First-principles data

InGa2P3 (space group P63mc) was studied in HSE06+D3(BJ), where its computed direct band gap equals 1.683 eV.

Within Stillinger-Weber (force field), trigonal Cd₃Zn₃S₅Te (space group P3m1) (remark: without LO-TO splitting) is found to have a highest phonon wavenumber at q = 0 (without LO–TO splitting) of 441 cm^-1.

When unstrained Si3N4 (P31c) is measured, the volume is 10.49 Å³/atom (diffraction). Within GFN1-xTB (tight binding), α-Si₃N₄ (space group P31c) ((0001) biaxial strain, ε = -3.6%) is found to have a mean atomic volume of 10.9 Å³ per atom.

As measured, KGdPdO3 (C2/m) has a volume of 15.04 Å³/atom (294 K, diffraction). Within PBE+U, monoclinic KGdPdO₃ (potassium gadolinium palladium oxide) (space group C2/m) is found to have a mean atomic volume of 15.7 Å³ per atom.

rhombohedral BaFe₂TiO₆ (barium iron titanium oxide) (space group R3) ([0001] axis strained uniaxially by +2%) was studied in r2SCAN, where its computed VBM–CBM gap equals 1.42 eV.

trigonal In₂CS (space group P3m1) was studied in rSCAN, where its formation energy per atom equals 0.10 eV/atom.

AgInTe2 (space group R3m) (-0.8% biaxial strain in the (11-20) plane) was studied in PET-MAD-S 1.6 (machine-learned potential), where its elastic strain energy equals 0.673 meV atom⁻¹ and its mean biaxial stress (tension positive) equals -0.412 GPa.

Within rev-vdW-DF2, orthorhombic ZnSnO₂ (zinc tin oxide) (space group Imma) is found to have a lattice parameter a of 5.488 Å, a b of 5.571 Å, a cell parameter along the c axis of 9.032 Å, a mass density of 5.198 g/cm3 and a mean nearest-neighbour (NN) spacing of 2.073 Å.

Within PBE, orthorhombic TaNb₃As₂Bi₂ (space group Pmm2) ([001] axis strained uniaxially by +3%) is found to have a computed VBM–CBM gap of 0.00 eV.

tetragonal GaAlAs₂ (gallium aluminum arsenide) (space group P-4m2) ((001) biaxial strain, ε = -1.5%) was studied in PET-OMAD-S (machine-learned potential), where its elastic strain energy equals 3.209 meV atom⁻¹ and its mean biaxial stress (tension positive) equals -1.527 GPa.

Within LDA, an atomically thin sheet of GeSc₂Se₄ (remark: doubtful) is found to have a WF of 5.41 eV.

Within r2SCAN, rhombohedral Co₄GeSi₃ (space group R3) (at 5 GPa) is found to have a mean atomic volume of 10.7 Å³ per atom.

Within LDA (VWN), orthorhombic Y-Nb-Co-Au compound YNbCoAu (space group Amm2) (at 12 GPa) (remark: doubtful: the average over energy may be far from the value at the Fermi level itself, and can even change the other way) is found to have a density of electronic states g(E) within roughly 0.2 eV on either side of the Fermi level of 0.546 states/eV per atom.

cubic InGa₃N₄ (indium gallium nitride) (space group Pm-3m) was studied in WC (remark: doubtful: it includes the strain energy of another functional's geometry), where its formation energy per atom equals 0.03 eV/atom.

As measured, Se (phase not stated) has a bulk modulus of 9.1 GPa (measurement temperature between 1 and 300 K). cubic Se (space group Pm-3m) was studied in PBE+D3(BJ), where its B_0 equals 79 GPa.

Within PBE, monoclinic Ti₂PdNiSi₂ (titanium palladium nickel silicide) (space group P2₁/m) is found to have a B_0 of 169 GPa.

hexagonal Mo₃ReS₈ (molybdenum rhenium sulfide) (space group P-6m2) (at 6 GPa) was studied in PBE+D3(BJ), where its density of electronic states g(E) within roughly 0.4 eV on either side of the Fermi level equals 0.241 states/eV per atom.

Within WC, orthorhombic W₂MoO₉ (tungsten molybdenum oxide) (space group Cmmm) is found to have a computed VBM–CBM gap of 0.30 eV.

orthorhombic Pb₂ZrSnO₆ (lead zirconium tin oxide) (space group Pmm2) ((001) biaxial strain, ε = +0.5%) was studied in PET-OMAD-S (machine-learned potential), where its elastic strain energy equals 0.521 meV atom⁻¹ and its mean biaxial stress (tension positive) equals 1.187 GPa.

Within PBEsol, rhombohedral PdNiSi₄ (palladium nickel silicide) (space group R-3m) is found to have a density of electronic states g(E) within roughly 0.2 eV on either side of the Fermi level of 0.345 states/eV per atom.

Within PBE, orthorhombic GeHf₂C₂Sn (space group Imm2) is found to have a density of electronic states g(E) within roughly 0.2 eV on either side of the Fermi level of 0.258 states/eV per atom.

Within LAK, hexagonal PdNiSi (palladium nickel silicide) (space group P-62m) (remark: doubtful: it includes the strain energy of another functional's geometry) is found to have a formation energy per atom of -0.47 eV/atom.

Within PBE, CrMn3O8 (space group C2/m) (-0.8% uniaxial strain along [001]) is found to have a largest Cr–ligand distance in the first coordination shell of 1.903 Å and an average transverse strain of 0.364 %.

Within LAK, orthorhombic SnGe (tin germanide) (space group Pmma) (remark: doubtful) is found to have a density of electronic states g(E) within roughly 0.2 eV on either side of the Fermi level of 0.055 states/eV per atom.